{"formula": "GaBO3", "sg": "P21", "xc": "r²SCAN", "formation energy [eV/atom]": -2.3}
{"formula": "trigonal ScSiTe", "sg": "#164", "xc": "r2SCAN+D4", "volume per atom [A^3/atom]": 24}
{"formula": "orthorhombic O16Ru7Ti(010) slab", "sg": "#71", "xc": "r²SCAN", "work function Φ [eV]": 5.7}
{"formula": "orthorhombic BiMnO4Pb", "sg": "#55", "xc": "r²SCAN", "volume per atom [A^3/atom]": 16}
{"formula": "FeIr5", "sg": "Cmmm", "case": "(111) surface", "xc": "r²SCAN", "work function Φ [eV]": 4.9}
{"formula": "orthorhombic CoIrMgS4(121) slab", "sg": "#74", "case": "NSP calculation", "xc": "r²SCAN", "surface energy σ [J/m^2]": 1.1}
{"formula": "trigonal Al2C2Mg3S2", "sg": "#164", "xc": "r2SCAN+rVV10", "net spin moment [Bohr magnetons per atom]": 0.0}
{"formula": "orthorhombic Fe2KTe2", "sg": "#65", "xc": "r²SCAN", "ρ_calc [g/cm³]": 5.12, "energy relative to competing phases [meV/atom]": 45, "atomisation energy per atom [eV/atom]": 3.40}
{"formula": "orthorhombic Cu2F9MgRb3", "sg": "#63", "xc": "HSE06", "calculated direct band gap [eV]": 4.45}
{"formula": "rhombohedral SSi2Zn", "sg": "#160", "xc": "r2SCAN+rVV10", "bulk elastic modulus [GPa]": 84}
{"formula": "LiMgPdSn-type CoFeMnSi", "xc": "the RPA on formation and cohesion (on r2SCAN's orbitals)", "RPA atomization energy per atom [eV/atom]": 4.12}
{"formula": "trigonal Al2CS", "sg": "#164", "xc": "HSE06", "formation energy [eV/atom]": -0.7}
{"formula": "trigonal GdO2SeY", "sg": "#156", "xc": "r²SCAN", "G-modulus [GPa]": 65, "E-modulus [GPa]": 164}
{"formula": "monoclinic Mg7N16Ti9", "sg": "#10", "xc": "r2SCAN+DMFT at 600 K with no U on the anions", "ratio of DMFT to DFT optical spectral weight up to 0.5 eV [%]": 90, "daylight transmittance of a 10 nm film of the metal from dynamical mean-field theory [%]": 66, "solar-weighted absorptance of a smooth, flat surface from dynamical mean-field theory [%]": 71, "absorption coefficient at a wavelength of 5000 nm from dynamical mean-field theory [per μm]": 27.4, "5000 nm optical reflectivity within DMFT [%]": 92, "band gap in the paramagnetic state (DMFT optics) [eV]": 0.0}
{"formula": "RbIn5Te8", "sg": "I-4m2", "case": "temperature: 300", "xc": "r2SCAN+rVV10", "lattice thermal conductivity along [001] at 300 K obtained by solving the BTE with r2SCAN force constants [W/m-K]": 0.37}
{"formula": "AgCuSb2Se4", "sg": "C2/c", "xc": "r2SCAN with the gap of HSE06, with independent particles", "n_max at 1550 nm": 3.75}
{"formula": "tetragonal Be4Cu", "sg": "#87", "case": "spin-orbit: if heavy", "xc": "linear response in r2SCAN", "λ": 0.44}
{"formula": "tetragonal Os4ReZr5", "sg": "#83", "xc": "r²SCAN", "plasma energy ħω_p (r2SCAN) [eV]": 5.19, "300 K resistivity of 8-nm-wide square nanowires calculated with the r²SCAN functional [micro-ohm cm]": 17.6, "phonon contribution to the electrical resistivity at 77 K (Ziman formula) [micro-ohm cm]": 0.53, "r2SCAN Drude scattering time τ at 300 K [fs]": 50.9, "r2SCAN phonon-limited TCR at 300 K [% per K]": 0.365, "resistivity ratio of the least conductive to the most conductive direction at the r2SCAN level": 1.05}
{"formula": "MgZnAl4S8", "sg": "F-43m", "case": "(110) surface", "xc": "r²SCAN", "surface energy σ [J/m^2]": 0.8}
{"formula": "orthorhombic Ag4Bi2O5", "sg": "#52", "case": "temperature: 300", "xc": "r2SCAN+rVV10", "lattice thermal conductivity along [001] at 300 K obtained by solving the BTE with r2SCAN force constants [W/m-K]": 0.89}
{"formula": "cubic LiMn3Te4", "sg": "#215", "xc": "r²SCAN", "bulk elastic modulus [GPa]": 35}
{"formula": "monoclinic Cs2Ge3Hf3O16RbSb(010) slab", "sg": "#8", "xc": "r²SCAN", "remark": "perhaps lowered by a distortion", "surface energy σ [J/m^2]": 1.1}
{"formula": "hexagonal Co3Ge2Sn", "sg": "#189", "xc": "Ziman's formula (on r2SCAN's electron-phonon coupling, with PBEsol's spin-orbit correction)", "(1/ρ)(dρ/dT) of the phonon-limited resistivity at 300 K in r2SCAN with any SOC correction [% per K]": 0.369}
{"formula": "hexagonal Al2Ga3KP6Sn(0001) slab", "sg": "#186", "xc": "r²SCAN", "remark": "may be polar", "surface energy σ [J/m^2]": 0.6}
{"formula": "orthorhombic GeS", "sg": "#62", "xc": "HSE06 with spin-orbit coupling where it matters, averaged at 300 K", "⟨mh*⟩ (HSE06) [m_e]": 0.99, "expt.": "hole mass = 1.59 m_e (orthorhombic layered, along b, 77 K, ARPES)"}
{"formula": "NiGe4As2", "sg": "Pnma", "xc": "r²SCAN", "net spin moment [Bohr magnetons per atom]": 0.0}
{"formula": "rhombohedral ordered Ge0.5Si0.5As", "sg": "#160", "xc": "TASK", "calculated smallest vertical gap minus fundamental gap at the TASK level [eV]": 0.96}
{"formula": "orthorhombic As2CdMg2(011) slab", "sg": "#43", "xc": "r2SCAN+rVV10", "surface energy σ [J/m^2]": 0.7}
{"formula": "CdZn2Ge3As2P4", "sg": "Fdd2", "xc": "r²SCAN", "net spin moment [Bohr magnetons per atom]": 0.0}
{"formula": "tetragonal AgGaS2", "xc": "r²SCAN", "calculated band-gap energy [eV]": 1.6, "expt.": "band gap = 2.67 eV (powder, UV-visible diffuse reflectance)"}
{"formula": "Li2Ti5Mo3O20", "sg": "Pnc2", "xc": "r2SCANh", "remark": "without LO-TO splitting", "highest optical phonon frequency at Γ [cm^-1]": 947}
{"formula": "rhombohedral Be3SiV2", "sg": "#166", "xc": "r²SCAN", "300 K resistivity of 8-nm-wide square nanowires calculated with the r²SCAN functional [micro-ohm cm]": 63.4}